* NbW6 (C2/m, No. 12): GGA-PBEsol volume 15.9 Å^3/atom
* ordered Si0.375Ge0.625O2 (P1, No. 1): r²SCAN volume 12.6 Å^3/atom
* PtCu6Pb (P-6m2): PET-OMat-S (machine-learned potential) volume 14.1 Å^3/atom
* Pb2Sn2MgCdSe6 (C2, No. 5): PET-OMAD-S (machine-learned potential) volume 25.4 Å^3/atom
* Rh4AuSn3 (P4/mmm, No. 123): r²SCAN volume 16.5 Å^3/atom
* C16H10HgN4O2 (P-1, No. 2): rVV10 volume 10.3 Å^3/atom; vs observed: volume = 10.44 Å³/atom (85 K, diffraction)
* MgZnTe2 (Pmn21): PET-MAD-S 1.6+D3(BJ) (machine-learned potential) volume 30.4 Å^3/atom
* LaYNi4Ga2 (P-6m2), +3.6% biaxial strain in the (0001) plane: GGA-PBEsol volume 17.4 Å^3/atom
* GdYO4 (C2/m), C2/m order with 64% unlike pairs: GGA-PBEsol volume 12.9 Å^3/atom
* SC16 GaAs (Pa-3, No. 205), +2.4% (001) biaxial strain: bond-order (force field) volume 21.5 Å^3/atom; vs observed: unstrained GaAs (F-43m): volume = 22.59 Å³/atom (diffraction)
* In3Al3Se2Te4 (Cm, No. 8), -0.5% (001) biaxial strain: r2SCAN+D3(BJ) volume 31.8 Å^3/atom
* Co2Ni7 (P-31m, No. 162): EAM (force field) volume 11.0 Å^3/atom